Simulation summary

PBEsol gives Mg4CuO5 (I4/mmm) (+1% biaxial strain in the (001) plane) an a of 3.003 Å, a lattice parameter c of 20.87 Å, a calculated density of 4.250 g/cc, an average nearest-neighbor distance of 2.077 Å, a distance from oxygen to the closest atom in its first coordination shell of 2.050 Å and a longest O–neighbour distance in the first coordination sphere of 2.124 Å.

r2SCAN gives W7Mo (C2/m) (-2.4% biaxial strain in the (001) plane) an a of 5.351 Å, a cell parameter along the b axis of 8.742 Å, a lattice parameter c of 5.586 Å, a calculated density of 18.58 g/cc, an average nearest-neighbor distance of 2.675 Å and a distance from tungsten to the closest atom in its first coordination shell of 2.675 Å.

r²SCAN+D3(BJ) gives monoclinic MoReTe₄ (Cm) an a of 14.72 Å, a cell parameter along the b axis of 3.407 Å, a lattice parameter c of 6.250 Å, a calculated density of 8.528 g/cc, an average nearest-neighbor distance of 2.686 Å and a β angle of the conventional unit cell of 100.0 °.

PBE predicts that orthorhombic ordered Mg₀.₃₇₅Cd₀.₆₂₅Te (Amm2) (Amm2 chemical order, 54% hetero-pairs) has an a of 4.658 Å, a cell parameter along the b axis of 9.312 Å, a lattice parameter c of 26.23 Å, a calculated density of 4.833 g/cc and an average nearest-neighbor distance of 2.836 Å.

PBEsol gives hexagonal ordered Si₀.₅Sn₀.₅ (P6₃mc) an a of 4.233 Å, a lattice parameter c of 13.87 Å, a calculated density of 4.530 g/cc and an average nearest-neighbor distance of 2.592 Å.

PBE gives orthorhombic ScGaO₃ (Pnma) (under uniaxial strain of +1.5% in the [001] direction) an a of 5.360 Å, a cell parameter along the b axis of 7.568 Å, a lattice parameter c of 5.131 Å, a calculated density of 5.191 g/cc, an average nearest-neighbor distance of 2.011 Å and a distance from gallium to the closest atom in its first coordination shell of 1.974 Å.

PBEsol gives tetragonal ZrTa₂ (I4/mmm) an a of 3.348 Å, a lattice parameter c of 10.25 Å, a calculated density of 13.10 g/cc and an average nearest-neighbor distance of 2.845 Å.

As measured, Ba3Al2Sn2 (Immm) has a = 4.594, b = 5.23, c = 20.634 Å (diffraction, on the paper's own axes). r2SCAN gives orthorhombic Ba₃Al₂Sn₂ (Immm) ((001) biaxial strain, ε = +1.6%) an a of 4.685 Å, a cell parameter along the b axis of 5.364 Å, a lattice parameter c of 20.52 Å, a calculated density of 4.530 g/cc, an average nearest-neighbor distance of 3.102 Å and a distance from aluminum to the closest atom in its first coordination shell of 2.541 Å.